Calculated properties

monoclinic Ti20Ge9Sb3 (Pm, monoclinic) by DFT-r2SCAN => ρλ product along the least favorable axis 39.3 ×10⁻¹⁶ Ω m²
monoclinic Rb3TaH8 (C2/c, monoclinic) by r²SCAN shifted to the HSE06 gap => photon energy hν at the 1 per micron onset of direct absorption 4.12 eV, theoretical absorption onset energy minus bandgap 0.45 eV, photon energy hν at the 10 per micron onset of direct absorption 4.40 eV, direct contribution to the absorption coefficient at 589 nm 0.00 per μm, theoretical maximum power conversion efficiency of a 0.5 μm thick solar cell from direct absorption 0.0 %
triclinic Y2V2O7 (P-1, triclinic) by r²SCAN+U => average Bader charge of Y 2.27 e, average Bader charge of V 2.13 e, average Bader charge of O -1.26 e
monoclinic Am(HF)(BF4)2F (P2_1/m, monoclinic) by DFT-r2SCAN => saturation magnetization 0.41 T
rhombohedral TaNS (R-3m, rhombohedral) by r²SCAN+rVV10 => Vzz at the Ta nucleus -1.75 ×10²¹ V/m², electric field gradient asymmetry η at the tantalum nucleus 0.00, Ta quadrupolar coupling magnitude 134 MHz, frequency of the uppermost Ta NQR line 28.7 MHz, Vzz at the N nucleus -0.73 ×10²¹ V/m², electric field gradient asymmetry η at the nitrogen nucleus 0.00
hexagonal ScNiSb (P6_3/mmc, hexagonal) by DFT-r2SCAN => ε1 at 633 nm 4.0, imaginary part of the dielectric function at 633 nm 15
monoclinic C2H10CdCl4N2 (ethylenediammonium tetrachlorocadmate) (P2_1/c, monoclinic) by r²SCAN+rVV10 => volume per atom 12.0 Å3/atom; vs expt.: volume = 12.13 Å³/atom (298 K, diffraction)
tetragonal PuOTe (P4/nmm, tetragonal) by DFT-r2SCAN => theoretical band gap including spin-orbit coupling 0.00 eV
tetragonal Y2HfP3 (I4/mmm, tetragonal) by DFT-r2SCAN => interband contribution to ε2 at 3 eV 10, interband contribution to ε2 at 5 eV 8.9
Fe9O10 (P-1) by DFT-HSE06 => theoretical smallest direct gap 1.80 eV
cubic LaYAl2 (Fm-3m, cubic) by DFT-r2SCAN => interband contribution to ε2 at 3 eV 14, interband contribution to ε2 at 5 eV 2.9
hexagonal YNb2B6 (P6/mmm, hexagonal) by DFT-r2SCAN => spectral reflectance R(λ) at 450 nm 47 %, spectral reflectance R(λ) at 550 nm 50 %, spectral reflectance R(λ) at 633 nm 49 %, spectral reflectance R(λ) at 650 nm 49 %